DFT results

Within DFT (LDA), PtSTe in Cm (ordered Pm structure with 50% unlike-atom pairs) is found to have a density of states within about 0.4 eV of the Fermi energy of 0.280 states/eV per atom.

Pb2ZrTiS6 in Amm2 was studied in PET-OMat-S (machine-learned potential), where its formation energy per atom equals -0.94 eV per atom.

Within DFT-PBE, SnCO4 in I-4 (+1.2% equibiaxial strain in (001)) is found to have a cell parameter a of 4.900 Å, a cell parameter along the c axis of 6.599 Å, a theoretical density of 4.081 g/cc, a mean nearest-neighbour distance of 1.504 Å, a minimum distance from Sn to its nearest neighbors of 2.001 Å and a maximum distance from Sn to its first-shell neighbors of 2.001 Å.

Mo9PtCoCu in P4mm was studied in DFT-PBEsol, where its density of states within about 0.4 eV of the Fermi energy equals 0.859 states/eV per atom, its spin polarization near EF equals -3.11 % and its maximum spin magnetic moment on a single atom equals 0.433 μB.

CuGa2SiN4 in P-6m2 was studied in DFT-r2SCAN, where its density of states within about 0.2 eV of the Fermi energy equals 0.164 states/eV per atom.

Within DFT-r2SCAN, zinc-blende Si0.5Ge0.5 in F-43m (-1% equibiaxial strain in (001)) is found to have a volume per atom of 21.0 Å³ per atom.

BaLi2Se2 in I4/mmm was studied in PET-OMat-S (machine-learned potential), where its volume per atom equals 23.5 Å³ per atom.

Within Stillinger-Weber (force field), ordered HgSe0.5Te0.5 in P-4m2 (uniaxially strained by -4.5% along [001]) is found to have a volume per atom of 30.5 Å³ per atom.

SrAl2HfO6 in I-42m was studied in SevenNet-l3i5 (machine-learned potential), where its formation energy per atom equals -3.01 eV per atom.

TiPtTe4 in P2/m (pressure: 6 GPa) was studied in DFT (LDA), where its net magnetic moment μ equals 0.00 Bohr magnetons per atom.

AgSbI4 in P3m1 was studied in DFT (LDA), where its second-order elastic constant C44 equals 8.84 GPa and its polycrystalline Poisson's ratio ν (Hill average) equals 0.401.

ordered Pt2Ge0.5Si0.5 in Pmn21 was studied in DFT-PBEsol, where its formation energy per atom equals -0.51 eV per atom.

antifluorite Rb2S (pressure: 2 GPa) was studied in PBE+D3(BJ), where its softest optical mode frequency at q = 0 (negative if unstable) equals 95.49 cm⁻¹, its one-third of the trace of the high-frequency dielectric tensor equals 3.266, its directionally averaged long-wavelength refractive index equals 1.807 and its optical birefringence (extraordinary minus ordinary) equals 0.000.

TiNbO4 in P-4m2 (pressure: 6 GPa) was studied in DFT-HSE06, where its maximum spin magnetic moment on a single atom equals 0.580 μB.

Ni6In2BiSb in Pmm2 (+1% biaxial strain in the (100) plane) was studied in DFT-r2SCAN, where its density of states within about 0.2 eV of the Fermi energy equals 0.562 states/eV per atom, its elastic strain energy equals 1.815 meV atom⁻¹ and its average in-plane stress (tensile positive) equals 1.784 GPa.

Within DFT-PBE, Al3As2Sb in P3m1 is found to have a softest optical mode frequency at q = 0 (negative if unstable) of 54.15 cm⁻¹.

Within r2SCAN+rVV10, W5Co in Cmmm (pressure: 7.5 GPa) is found to have a density of states within about 0.2 eV of the Fermi energy of 0.592 states/eV per atom, a spin polarization near EF of 6.88 % and a maximum spin magnetic moment on a single atom of 1.781 μB.

Within PW91, InC in P63/mmc is found to have a density of states within about 0.2 eV of the Fermi energy of 0.454 states/eV per atom and an average band velocity magnitude at EF of 5.938 10⁵ m/s.

Al3PAsSb in P3m1 was studied in DFT-PBEsol, where its volume per atom equals 24.0 Å³ per atom.

Within DFT-PBEsol, Ge5SSe2Te2 in P1 (ordered Cm structure with 0% unlike-atom pairs) is found to have a cell parameter a of 3.995 Å, a lattice constant b of 4.108 Å, a cell parameter along the c axis of 14.39 Å, a theoretical density of 5.777 g/cc and a mean nearest-neighbour distance of 2.664 Å.

Within DFT-PBE, B2 NiAl in Pm-3m is found to have a bulk modulus B0 of 160 GPa. Experimentally, it has a bulk modulus of 166 GPa.

Within PET-MAD-S 1.6+D3(BJ) (machine-learned potential), ZnTe in P63mc (+2% equibiaxial strain in (0001)) is found to have a volume per atom of 28.8 Å³ per atom. Measurements on unstrained ZnTe (F-43m) find a volume of 28.22 Å³/atom (diffraction).

Within DFT-PBE, a sheet of VSe2 (remark: doubtful) is found to have a net magnetic moment μ of 0.24 Bohr magnetons per atom.

Within DFT (LDA), AlB5N6 in Cm is found to have a cell parameter a of 13.81 Å, a lattice constant b of 2.615 Å, a cell parameter along the c axis of 4.301 Å, a theoretical density of 3.530 g/cc, a mean nearest-neighbour distance of 1.567 Å and a β (conventional cell) of 90.24 deg.